Calculated properties

At the r2SCAN level, Sc2Te3 (Fddd) (at 1 GPa) shows a computed band gap of 0.3 eV.
Experiment gives unstrained P1 Ta1 (I41md) a band gap of 0 eV (metallic, no gap). At the HSE06 level, tetragonal P1 Ta1 (I4₁md) (+2% [001] uniaxial strain) shows a computed band gap of 0.0 eV.
At the r2SCAN level, Pb6GeSi5 (P3m1) (on the lattice of Sn6GeSi5) shows a computed band gap of 0.0 eV.
According to PBEsol, monoclinic Al4 Ir3 Rh1 (P2/m) has a computed band gap of 0.0 eV.
At the PBEsol level, tetragonal Cu1 Nb1 (P4/nmm) shows a computed band gap of 0.0 eV.
According to QSGW, InAlPAs (Pmm2) has a computed band gap of 2.1 eV.
In the lab, Ba2BiTaO6 (R-3) shows a band gap of 3.2 eV (film, 40 nm, optical absorption). At the CAM-B3LYP level, monoclinic Ba₂BiTaO₆ (+0.75% [001] uniaxial strain) shows a computed band gap of 6.4 eV.
According to M06-SX, trigonal Nb3 Si2 Sn2 Ti1 (P-3m1) (P-3m1 ordered phase, 20% dissimilar pairs) has a computed band gap of 0.0 eV.
At the N12 level, rhombohedral Ag7 Cu1 (R-3m) (-3% equibiaxial strain in (0001), other strain components zero) shows a computed band gap of 0.0 eV.
At the SCAN+rVV10 level, orthorhombic Ga2 O2 Ti5 Zr1 (Amm2) shows a computed band gap of 0.0 eV.
At the mBEEF level, α-UCdO₄ (ε_biax = +3% in the (0001) plane) shows a computed band gap of 2.1 eV.
According to SCAN+rVV10, trigonal Ga6 N1 P5 (P3m1) (+1% equibiaxial strain in (0001), other strain components zero) has a computed band gap of 0.0 eV.
According to HSE06, tetragonal In1 Ir2 Mo1 (P4/mmm) (at the lattice parameters of MgMoIr₂) has a computed band gap of 0.0 eV.
At the r2SCAN level, Sc5Cu4Al (P4/mmm) (+4.5% uniaxial strain along [100]) shows a computed band gap of 0.0 eV.
In experiments on unstrained MgBi2O6 (P42/mnm), the optical gap is 1.61 eV (diffuse reflectance). At the rMS-RPBEl level, trirutile-type MgBi₂O₆ (ε_biax = -1% in the (001) plane) shows a computed band gap of 0.0 eV.
According to HSE06+D3(BJ), monoclinic Nb1 S1 Se3 W1 (C2/m) has a computed band gap of 0.0 eV.
At the LAK level, tetragonal Cu1 Ti1 Zr1 (P4/nmm) shows a computed band gap of 0.0 eV.
According to LC-ωPBE, triclinic Cd2 Hg1 S1 Te4 Zn2 (P1) (P1 ordered phase, 50% dissimilar pairs) has a computed band gap of 5.9 eV.
According to DD-RSH-CAM, CSe2 (P42/mnm) (at 2 GPa) has a computed band gap of 3.0 eV.
At the r2SCAN level, tetragonal Te4 V5 (I4/m) (1.5 GPa) (remark: doubtful) shows a computed band gap of 0.0 eV.
At the PBEsol level, trigonal B1 In1 N1 Sb1 (P3m1) shows a computed band gap of 0.0 eV.
According to HSE06, orthorhombic Al1 In1 P1 Sb1 (P222₁) has a computed band gap of 0.9 eV.
According to HSE06, orthorhombic C4 Lu1 Mn4 Sc1 (F222) (ε_biax = +2.4% in the (001) plane) has a computed band gap of 0.0 eV.
According to r2SCAN+rVV10, tetragonal P1 Pt5 Sn1 (P4/mmm) has a computed band gap of 0.0 eV.
According to r2SCAN+D3(BJ), orthorhombic C₄H₁₀N₂O₂ (Pnma) (+1.6% equibiaxial strain in (100), other strain components zero) has a computed band gap of 4.8 eV.
At the LAK level, cubic Ga1 Li3 (Fm-3m) shows a computed band gap of 0.0 eV.
According to HSE06, Rb2KAs (P63/mmc) (+1% biaxial strain in the (0001) plane, other dimensions held) has a computed band gap of 0.5 eV.
According to HISS, monoclinic Hf1 S1 Se7 Sn3 (Cm) (+0.5% [010] uniaxial strain) has a computed band gap of 0.8 eV.
At the PBEsol level, monoclinic Nb2 Ta1 Ti4 W2 (C2/m) shows a computed band gap of 0.0 eV.
At the r2SCAN level, LaAgPb2Al (I-4m2) (on the lattice of LaAgGa2Al) shows a computed band gap of 0.0 eV.
According to LDA, Zr2Mo2C3 (R-3m) has a computed band gap of 0.0 eV.
At the HSE06 level, C12H4I4O2S4 (P-1) (-1% biaxial strain in the (100) plane) shows a computed band gap of 0.0 eV.